Calculated properties

tetragonal Ta3As4 (I4/mmm) was studied in MACE-MPA-0 (machine-learned potential), where its bulk modulus equals 163 GPa. orthorhombic Pt2ScGe (Cmcm) was studied in DFT-LDA, where its density of states within about 0.2 eV of the Fermi level equals 0.289 states/eV per atom. Within r²SCAN, Pb5Zn2Se2Te5 (R3m) is found to have a computed band gap of 0.4 eV. Within rVV10, rhombohedral Bi2InSe4 (R-3m) is found to have an elastic constant C33 of 48.73 GPa, an elastic constant C44 of 20.71 GPa and a Poisson's ratio (Hill average) of 0.337. Within GGA-PBEsol, Ba3PbO5 (P-43m) is found to have a volume of 21 Å³ per atom. As measured, MoS2 (P63/mmc) has an electron mass of 0.85 m_e (approximate, electron-doped surface layer, density of order 1e13 cm-2, ARPES). Within rev-vdW-DF2, rhombohedral MoS2 (+3% shear deformation between [1-100] and [0001]) (remark: doubtful) is found to have a mean electron effective mass of 0.65 electron masses. tetragonal Sn5CuSb4 (I4/mmm) was studied in r²SCAN, where its density equals 6.978 g/cm³, its mean distance to the nearest neighbour equals 2.900 Å, its lattice constant a equals 4.262 Å, its lattice constant c equals 29.98 Å and its mean distance from the Cu site to its 6 nearest neighbours equals 2.887 Å. Within DFT-LDA, C18H4Cl4Sb4S4 (P-1) (remark: doubtful: it includes the strain energy of another functional's geometry) is found to have a formation energy of 0.3 eV per atom. trigonal GaY3Mg2 (P-3m1) was studied in DFT-LDA, where its computed band gap equals 0.0 eV. Ba6SbP5 (P31m) was studied in B3PW91, where its computed smallest direct gap equals 1.715 eV. When I (Cmce) at ambient pressure is measured, the volume is 42.63 Å³/atom (diffraction). Within r2SCAN+D3(BJ), tetragonal I (I4/mmm) (4 GPa) is found to have a volume of 33 Å³ per atom. Within r²SCAN, trigonal Pb2AlLiO6 (P-31m) is found to have a density of 7.971 g/cm³, a mean distance to the nearest neighbour of 2.012 Å, a lattice constant a of 5.325 Å, a lattice constant c of 4.618 Å and a mean distance from the Al site to its 6 nearest neighbours of 1.961 Å. Within PBEsol+SOC, hexagonal TaTi5 (P-62m) is found to have a volume of 17 Å³ per atom. Within r²SCAN, cubic ordered HgS0.25Te0.75 (P-43m) (+1.5% biaxial strain parallel to (001), zero out-of-plane strain) is found to have a computed band gap of 0.0 eV. Within rSCAN, tetragonal ordered CdS0.5Se0.5 (P4/mmm) is found to have a volume of 22 Å³ per atom. Within GGA-PBEsol, rhombohedral NiCu2Pt5 (R-3m) is found to have a formation energy of 0.0 eV per atom. orthorhombic CoCu2S3 (Pmmn) (-0.5% [001] uniaxial strain) was studied in DFT-LDA, where its computed band gap equals 0.0 eV. Within HSE, Cs2AlInC4O12 (P-1) is found to have a computed band gap of 5.7 eV. Within PET-OMat-S (machine-learned potential), MnFe8Pt2Ni (Pmm2) is found to have a volume of 12 Å³ per atom. Within HISS, Cs2MnCl4 (I4/mmm) (remark: not the ground state) is found to have a volume of 32 Å³ per atom. Within r²SCAN, orthorhombic AlCu2BSe4 (Ama2) is found to have a density of 5.162 g/cm³, a mean distance to the nearest neighbour of 2.192 Å, a lattice constant a of 7.677 Å, a lattice constant b of 7.689 Å, a lattice constant c of 10.48 Å and a mean distance from the Al site to its 4 nearest neighbours of 2.420 Å. Within r²SCAN, tetragonal ZrRb2Br5Cl (I4mm) is found to have a formation energy of -2.0 eV per atom. monoclinic SO3 (P2_1/c) was studied in r2SCAN+D3(BJ), where its longest distance from O to its first shell of neighbours equals 1.629 Å. orthorhombic CH3SiNO (Pnma) (at the lattice parameters of CH3GeNO) was studied in r2SCAN+D3(BJ), where its mean electron effective mass equals 1.05 electron masses. Within r²SCAN, tetragonal MoHf4Si3 (I4/mcm) (+1.6% equibiaxial strain in (110)) is found to have a density of states within about 0.4 eV of the Fermi level of 0.497 states/eV per atom and a mean in-plane stress, positive in tension of 5.438 GPa. trigonal Mo2WSe4Te2 (P3m1) (+3.6% [11-20] uniaxial strain) was studied in N12-SX, where its computed band gap equals 0.6 eV. Within MACE-MPA-0 (machine-learned potential), tetragonal Bi8O8Te3S (P4/mmm) is found to have a formation energy of -1.0 eV per atom. Measurements on ZnO (P63mc) find a Poisson's ratio of 0.36 (polycrystal, 298 K) and a longitudinal speed of sound of 6.4 km/s (300 K). Measurements on ZnO (wurtzite, P63mc) find a Debye temperature of 400 K (300 K). Measurements on ZnO (zincite, P63mc) find a transverse speed of sound of 2.95 km/s. B1 ZnO was studied in LDA+U, where its Poisson's ratio (Hill average) equals 0.312, its longitudinal speed of sound in a polycrystal equals 6.491 km/s, its transverse speed of sound in a polycrystal equals 3.391 km/s and its elastic Debye temperature equals 556.0 K. rhombohedral Nb3HfO6 (R-3) was studied in HSE (remark: doubtful: it includes the strain energy of another functional's geometry), where its formation energy equals -2.9 eV per atom. monoclinic ZnHgSeTe (Cc) was studied in r²SCAN, where its computed smallest direct gap equals 0.405 eV. wurtzite InSb (P6_3mc) (-2.4% [0001] uniaxial strain) was studied in DFT-LDA, where its energy relative to the unstrained cell equals 5.455 meV/atom and its uniaxial stress, positive in tension equals -1.879 GPa. Within r²SCAN, orthorhombic Zr2HfN (Cmc2_1) (-1.5% equibiaxial strain in (010)) is found to have a computed band gap of 0.0 eV.